Calculated properties

- TaCr2 (Fd-3m): DFT-LDA density of states within about 0.2 eV of the Fermi level 1.032 states/eV per atom
- monoclinic HgSe2TeZn2 (Cm, no. 8): DFT-LDA volume 25.6 Å³ per atom
- ScIr2Ga (Fm-3m), -2% biaxial strain in the (110) plane: SCAN+rVV10 density of states within about 0.2 eV of the Fermi level 0.075 states/eV per atom, energy relative to the unstrained cell 17.24 meV/atom, mean in-plane stress, positive in tension -10.28 GPa
- tetragonal BeCd2S4Zn (P-42m, no. 111): r2SCAN meta-GGA formation energy -0.92 eV per atom
- orthorhombic MgO4SnZn2 (Pmm2, no. 25): vdW-DF2 volume 15.2 Å³ per atom
- monoclinic GaIn3P3Sb (Cm, no. 8): DFT-LDA (remark: doubtful: it includes the strain energy of another functional's geometry) formation energy -0.15 eV per atom
- Zr4W (I4/m): EAM (force field) (remark: without LO-TO splitting) highest zone-center phonon 207 cm⁻¹
- ZrS3 (P21/m), +2.25% uniaxial strain along [100], other dimensions held: LC-ωPBE calculated smallest direct gap 6.915 eV; vs expt.: unstrained ZrS3 (ZrSe3 type, P21/m): smallest direct gap 2.57 eV (single crystal, E perpendicular to b, optical absorption)
- rhombohedral CsLaSeTe (R3m, no. 160): GGA-PBEsol elastic constant C13 20.30 GPa, elastic constant C33 51.85 GPa, elastic constant C44 18.67 GPa, Poisson's ratio (Hill average) 0.269, longitudinal speed of sound in a polycrystal 3.181 km/s, transverse speed of sound in a polycrystal 1.788 km/s
- monoclinic ordered Ga0.5Al0.5P (C2/m, no. 12): PET-OMAD-S (machine-learned potential) formation energy -0.30 eV per atom
- tetragonal Ag2GaSe4Y (I-4, no. 82): PET-MAD-S 1.6 (machine-learned potential) (remark: without LO-TO splitting) highest zone-center phonon 234 cm⁻¹
- trigonal Li2Nb2SSe3 (P3m1, no. 156), +3% strain along [11-20], no Poisson relaxation: HSE06 hybrid DFT calculated band gap 0.99 eV
- 3R-silver indium oxide, -1.2% axial strain in the [1-100] direction: rMS-RPBEl volume 15.2 Å³ per atom; vs expt.: unstrained AgInO2 (R-3m): volume 14.63 Å³/atom (diffraction)
- hexagonal HgSnSr (P6_3mc, no. 186): BEEF-vdW volume 31.0 Å³ per atom
- GeHfO3 (R3m): GGA-PBEsol elastic Debye temperature 353.5 K
- orthorhombic NiO2Sb (C222_1, no. 20), +2% axial strain in the [100] direction: MACE-MPA-0 (machine-learned potential) (remark: doubtful: it relaxed to a cell whose proportions differ from the given one's by over 8%; without LO-TO splitting) highest zone-center phonon 516 cm⁻¹
- orthorhombic NiRhVW (Pmmm, no. 47), in the unit cell of VWRhPt: DFT-LDA magnetic moment 0.00 μB per atom
- KMg4Sb3 (R-3m): PET-MAD-S 1.6+D3(BJ) (machine-learned potential) formation energy -0.61 eV per atom
- orthorhombic BHg2KS2Se2 (Pmn2_1, no. 31), in the unit cell of AgHg2BSe2S2: SevenNet-l3i5 (machine-learned potential) (remark: doubtful: this method may have relaxed the cell to another structure than the given one; without LO-TO splitting) highest zone-center phonon 578 cm⁻¹
- tetragonal NiSiTi2 (P4/mmm, no. 123), in the unit cell of V2NiSi: rev-vdW-DF2 density of states within about 0.2 eV of the Fermi level 0.826 states/eV per atom, mean Fermi velocity 3.845 10⁵ m/s, largest spin moment on one atom 0.000 μB
- Rb2TeO4 (I-42m): GGA-PBEsol (remark: without LO-TO splitting) highest zone-center phonon 773 cm⁻¹
- tetragonal CuGeTi2 (P4/mmm, no. 123), -0.5% equibiaxial strain in (001): PET-OMat-S (machine-learned potential) volume 14.8 Å³ per atom
- orthorhombic Mo3V5 (Cmmm, no. 65): SevenNet-0 (machine-learned potential) (remark: doubtful: it relaxed to a cell whose proportions differ from the given one's by over 8%) lowest optical phonon at the zone centre (negative if imaginary) 88.07 cm⁻¹
- Ba2ZrTiN4 (P4mm), +2.4% biaxial strain in the (001) plane: MACE-MPA-0 (machine-learned potential) (remark: without LO-TO splitting) highest zone-center phonon 745 cm⁻¹